At the SCAN0 level, AlBiO4 (Cmcm) shows a calculated direct band gap of 2.873 eV.
At the HSE06 level, Co2LuLaSi2 (Imma, orthorhombic) (+2.4% axial strain along [100] at fixed cross-section) (remark: doubtful) shows a calculated direct band gap of 0.520 eV.
At the HSE06 level, Lu4Ba3O9 (R3, rhombohedral) (+0.75% shear deformation between [1-100] and [0001]) shows a calculated direct band gap of 4.999 eV. In the lab, unstrained Lu4Ba3O9 (R3) shows a band gap of 5.64 eV (powder, diffuse reflectance).
At the MN12-SX level, Be2KCsBr6 (Cm, monoclinic) shows a calculated direct band gap of 4.869 eV.
At the mBJ level, TiZr2HfO8 (Cmmm, orthorhombic) shows a calculated direct band gap of 3.601 eV.
According to vdW-DF-cx, BiCs2OF5 (I4mm, tetragonal) has a calculated direct band gap of 1.113 eV.
According to DSH, Zn2Hg2CaS5 (R3m, rhombohedral) has a calculated direct band gap of 2.160 eV.
At the HSE06+D3(BJ) level, PtHfSSe3 (P3m1, trigonal) shows a calculated direct band gap of 1.716 eV.